Within HSE, rhombohedral AlLaO3 in R-3c (applied [1-100]–[11-20] shear of +3.6%) is found to have a calculated band gap of 5.1 eV. As measured, unstrained AlLaO3 (R-3c) has a band gap of 5.6 eV (single crystal, optical measurement). Mo2WS2Se4 in P3m1 was studied in HSE06+D3(BJ), where its calculated band gap equals 1.2 eV. Li3Tl in Fm-3m was studied in GW (G₀W₀@PBEsol), where its calculated band gap equals 0.0 eV. TiSHCl in R3m was studied in B1WC, where its calculated band gap equals 2.2 eV. V2PtGe4 in R-3m was studied in HISS, where its calculated band gap equals 0.0 eV. LiPdV2 in P4/mmm was studied in PBEsol+DMFT, where its calculated band gap equals 0.0 eV. Within GGA-PBEsol, Cs2TaSBr5 in I4mm is found to have a calculated band gap of 1.7 eV. NiAs-type MoN in P63/mmc (at 1.5 GPa) was studied in HSE, where its calculated band gap equals 0.0 eV. Measurements on MoN (hexagonal, ordered, P63mc) at ambient pressure find a band gap of 0 eV (a metal, no gap). Cd3Pb3SeTe5 in Cm was studied in HSE (remark: doubtful: the k-points may have missed a band edge, or a crossing of bands), where its calculated band gap equals 0.3 eV. LuSbO4 in I41/amd was studied in HSE, where its calculated band gap equals 4.2 eV. SnHf2S6 in P-3m1 was studied in rev-vdW-DF2, where its calculated band gap equals 0.9 eV. ZnAu in P21/m was studied in HISS, where its calculated band gap equals 0.0 eV. When ZnAu (CsCl type, Pm-3m) is measured, the band gap is 0 eV (a metal, no gap). Ga3B3As4Sb2 in P3m1 was studied in HSEsol, where its calculated band gap equals 0.6 eV. Within HSE, ordered Sn0.25Ge0.75 in I-42d (remark: doubtful) is found to have a calculated band gap of 0.3 eV. Within r2SCAN0, cubic TaCsO3 is found to have a calculated band gap of 4.1 eV. ZnFeSc4 in P4/mmm (lattice fixed to that of Ti4FeZn) was studied in HSE, where its calculated band gap equals 0.0 eV.